{"formula": "Ta2NaRbO6", "sg": "#25", "xc": "DFT-r2SCAN", "remark": "without LO-TO splitting", "ω_max(Γ) [1/cm]": 897}
{"formula": "CuAlCl4 (copper(I) tetrachloroaluminate)", "sg": "#82", "xc": "DFT-r2SCAN", "remark": "without LO-TO splitting", "ω_max(Γ) [1/cm]": 476}
{"formula": "rhombohedral lanthanum oxyfluoride", "sg": "#166", "xc": "DFT-r2SCAN", "remark": "without LO-TO splitting", "ω_max(Γ) [1/cm]": 483}
{"formula": "Na3ThP3O11", "sg": "#2", "xc": "DFT-r2SCAN", "remark": "without LO-TO splitting", "ω_max(Γ) [1/cm]": 1201}
{"formula": "HfCsF5", "sg": "#8", "xc": "DFT-r2SCAN", "remark": "without LO-TO splitting", "ω_max(Γ) [1/cm]": 583}
{"formula": "NbLiNa2O4", "sg": "#13", "xc": "DFT-r2SCAN", "remark": "without LO-TO splitting", "ω_max(Γ) [1/cm]": 778}
{"formula": "alpha-cadmium sulphate", "xc": "DFT-r2SCAN", "remark": "without LO-TO splitting", "ω_max(Γ) [1/cm]": 1139}
{"formula": "SnLiP", "sg": "#166", "xc": "DFT-r2SCAN", "remark": "without LO-TO splitting", "ω_max(Γ) [1/cm]": 323}
{"formula": "Mg2PbF6", "sg": "#162", "xc": "r²SCAN+rVV10", "remark": "without LO-TO splitting", "ω_max(Γ) [1/cm]": 472}
{"formula": "TiYNaO4", "sg": "#62", "xc": "DFT-r2SCAN", "remark": "without LO-TO splitting", "ω_max(Γ) [1/cm]": 684}
{"formula": "BaTeO3 (barium tellurite)", "sg": "#160", "xc": "DFT-r2SCAN", "remark": "without LO-TO splitting", "ω_max(Γ) [1/cm]": 609, "measured": "BaTeO3 (P21/m): highest zone-centre phonon 750 cm⁻¹ (infrared absorption)"}
{"formula": "YP2O6F", "sg": "#122", "xc": "DFT-r2SCAN", "remark": "without LO-TO splitting", "ω_max(Γ) [1/cm]": 1322}